Calculated properties

Crystal  Space group  System  Functional  Remark  Top optical phonon [cm-1]  expt.
orthorhombic GaAlTa4  Cmmm, No. 65  -  PET-OMat-S (machine-learned potential)  without LO-TO splitting  312  -
MoCu8  I4/mmm  -  DFT (PBEsol)  without LO-TO splitting  267  -
Ca4PbBi2O2  Pmm2  -  DFT (PBEsol)  without LO-TO splitting  391  -
hexagonal Al2Ag3Sr  P6/mmm, No. 191  -  DFT (PBEsol)  without LO-TO splitting  278  -
NiZrO3  R-3  -  DFT (PBEsol)  without LO-TO splitting  638  -
tetragonal SnZr2  I4/mmm, No. 139  -  PET-MAD-S 1.6 (machine-learned potential)  without LO-TO splitting  230  -
SrNiRuGe2  I-4m2  -  PET-OMat-S (machine-learned potential)  without LO-TO splitting  274  -
orthorhombic TiZrPb2O6  Pmm2, No. 25  (001) in-plane biaxial strain of +1.5%, no out-of-plane cell relaxation  DFT (PBEsol)  without LO-TO splitting  693  -
trigonal InPd3NiSb  P3m1, No. 156  -  MACE-MPA-0 (machine-learned potential)  without LO-TO splitting  186  -
hexagonal FeTa6Sb2  P-62m, No. 189  -  HSE06 hybrid DFT  without LO-TO splitting  260  -
Ni8Cd  I4/mmm  -  MACE-MPA-0 (machine-learned potential)  without LO-TO splitting  249  -
wurtzite HgTe  P63mc  on the lattice of CdTe  DFT (PBEsol)  without LO-TO splitting  139  HgTe (zinc blende, F-43m): highest zone-centre phonon 116 cm⁻¹ (film, 1.5 K, resonant Raman scattering)
monoclinic TaCsBr6  C2/m, No. 12  -  PET-OMat-S (machine-learned potential)  without LO-TO splitting  216  -
monoclinic C10H10Fe  P21/c, No. 14  under 4 GPa pressure  HSE06+D3(BJ)  without LO-TO splitting  3330  C10H10Fe (P21/c) at ambient pressure: highest zone-centre phonon 3101 cm⁻¹ (single crystal, 295 K, ATR-FTIR)
tetragonal GaZn3Ag4Ca2  P-4m2, No. 115  -  MACE-MPA-0 (machine-learned potential)  without LO-TO splitting  180  -
orthorhombic Al8Cu3NiRu4  Amm2, No. 38  -  PET-OMat-S (machine-learned potential)  without LO-TO splitting  393  -
Ru7Al2  P-3m1  -  PET-OMat-S (machine-learned potential)  without LO-TO splitting  365  -
monoclinic BaSrO4  C2/m, No. 12  -  AM05  without LO-TO splitting  906  -
LaAg2GeSb  P4/nmm  -  MACE-MPA-0 (machine-learned potential)  without LO-TO splitting  184  -
Ba2VO4  I4/mmm  -  HSE06 hybrid DFT  without LO-TO splitting  587  -
VS2H  R3m  -  HSE06+D3(BJ)  without LO-TO splitting  1411  -
tetragonal CaSrSe4  P4/nbm, No. 125  -  DFT (PBEsol)  without LO-TO splitting  261  -
Ru2NiSn  P4/mmm  -  r2SCAN meta-GGA  without LO-TO splitting  272  -
Ba2BiSb3Se8  Cm  -  MACE-MPA-0+D3(BJ) (machine-learned potential)  without LO-TO splitting  217  -
tetragonal SnMo6Ge  P4/mmm, No. 123  -  PET-MAD-S 1.6 (machine-learned potential)  without LO-TO splitting  242  -
trigonal SnZnPbS3  P3m1, No. 156  -  DFT (PBEsol)  without LO-TO splitting  253  -
trigonal NaRbGeF6  P312, No. 149  -  DFT (PBEsol)  without LO-TO splitting  578  -
trigonal MgPb5SeTe5  P3m1, No. 156  -  PET-OMAD-S (machine-learned potential)  without LO-TO splitting  200  -
monoclinic Zn2Mg2PbSeTe4  Cm, No. 8  -  PET-OMat-S+D3(BJ) (machine-learned potential)  without LO-TO splitting  303  -
triclinic C14H4Cl6N4  P-1, No. 2  -  rVV10  without LO-TO splitting  3109  -
cubic PdK2H6  Fm-3m, No. 225  -  PET-MAD-S 1.6 (machine-learned potential)  without LO-TO splitting  2019  -
orthorhombic SnMg2Se4  Cmc21, No. 36  -  MACE-MPA-0 (machine-learned potential)  without LO-TO splitting  251  -